Simulation summary

Compound; Space group; System; Theory; Calculated band gap [eV]; expt.
Mg5Tl2In12Si5As4P20; No. 121; -; G0W0 with spin-orbit coupling; 1.37; -
BaPtTe2; Cmcm; -; HSE06; 0.10; -
CaO; P63/mmc; -; r2SCAN; 4.31; CaO (Fm-3m): band gap = 7.0 eV
ordered TaTe0.25S1.75; No. 186; -; r²SCAN+rVV10; 0.00; -
Pb12HgZr11O36; P1; -; HSE06; 1.45; -
Ba4Zn2O; P4/mmm; -; r2SCAN; 0.00; -
Cs2Ge2Se5; No. 215; -; an optimally tuned hybrid with spin-orbit coupling; 3.93; -
Lu15IrO24; No. 5; -; HSE06; 3.38; -
Ba2In2Se5; No. 61; -; r²SCAN+rVV10; 1.91; -
Ca3AgAlAs2Se2; P2/m; -; HSE06; 1.47; -
CsOsO4; No. 60; -; HSE06; 1.83; -
Ti2MoB4C; R3m; no spin; r2SCAN; 0.00; -
selenium dioxide; No. 33; -; vdW-DF-cx; 2.55; -
Mg2Au3TaO6; No. 12; -; r2SCAN; 1.14; -
Ba2Sr2CuAsS3; No. 194; -; HSE06; 0.85; -
CuZn2GaTe4; No. 82; -; an optimally tuned hybrid with spin-orbit coupling; 1.42; -
calcium tetrafluoroborate; No. 126; -; HSE06; 10.52; -
WSb6O12; R-3; -; r2SCAN; 2.78; -
lithium calcium silicate; No. 121; -; HSE06; 7.30; -
SrCuRhS3; No. 162; -; HSE06; 1.62; -
VSbO5; No. 19; -; r2SCAN; 2.93; -
sodium disilicate; No. 13; -; HSE06; 6.32; -
As2P2S7; No. 14; -; HSE06; 3.29; -
LiCu2TaTe4; No. 111; -; HSE06; 1.65; -